Task: estimate the rev-vdW-DF2 result for (AsBr3)(BrCl)3 (space group R3).
Answer: atomic volume 31.7 Å^3/atom

Q: What does r2SCAN give for Li$_{2}$InSn$_{4}$ (space group P4/mbm)?
A: The atomic volume is 23.3 Å^3/atom.

Q: What does r2SCAN give for LiMgPdGe (space group F-43m)?
A: The atomic volume is 14.9 Å^3/atom.

Task: estimate the HSE06+D3 result for In7Zr2Se6Cl9 (space group P-6).
Answer: atomic volume 29.0 Å^3/atom

Q: What does r2SCAN+rVV10 give for Ca$_{2}$NiIrN$_{2}$ (space group I4/mmm)?
A: The atomic volume is 15.5 Å^3/atom.

Task: estimate the r2SCAN result for Li$_{3}$NiSi (space group R3m).
Answer: atomic volume 12.8 Å^3/atom

Experimentally, RuB2 (Pmmn) has a volume of 8.97 Å³/atom (diffraction).
Q: What does r2SCAN give for RuB$_{2}$ (space group R$\bar{3}$m)?
A: The atomic volume is 8.9 Å^3/atom.

When WS2 (R3m) is measured, the volume is 17.74 Å³/atom (diffraction).
Q: What does r2SCAN+rVV10 give for WS$_{2}$ (space group P31m)?
A: The atomic volume is 18.5 Å^3/atom.

Task: estimate the rev-vdW-DF2 result for CaBi$_{2}$Cl$_{2}$ (space group R$\bar{3}$m).
Answer: atomic volume 33.5 Å^3/atom

Task: estimate the r2SCAN+rVV10 result for SrMg$_{4}$Sb$_{2}$Te$_{2}$ (space group R$\bar{3}$m).
Answer: atomic volume 28.3 Å^3/atom

Task: estimate the r2SCAN result for LiAl$_{2}$H (space group P4/nmm).
Answer: atomic volume 12.8 Å^3/atom

Q: What does r2SCAN give for Ra$_{3}$PdNH$_{3}$ (space group P6$_{3}$/m)?
A: The atomic volume is 23.1 Å^3/atom.

As measured, K2Sn2O3 (R-3m) has a volume of 21.28 Å³/atom (diffraction).
Q: What does r2SCAN+rVV10 give for K$_{2}$Sn$_{2}$O$_{3}$ (space group I2$_{1}$3)?
A: The atomic volume is 20.2 Å^3/atom.

Task: estimate the PBEsol result for Cd$_{2}$B$_{5}$O$_{9}$I·H$_{2}$O (space group P1).
Answer: atomic volume 10.6 Å^3/atom

Experiment gives NiP2 (C2/c) a volume of 14.59 Å³/atom (diffraction).
Q: What does r2SCAN give for cubic NiP2 (space group Pa-3)?
A: The atomic volume is 13.4 Å^3/atom.

Task: estimate the r2SCAN result for Li$_{2}$BeCl$_{4}$ (space group I$\bar{4}$2m).
Answer: atomic volume 21.8 Å^3/atom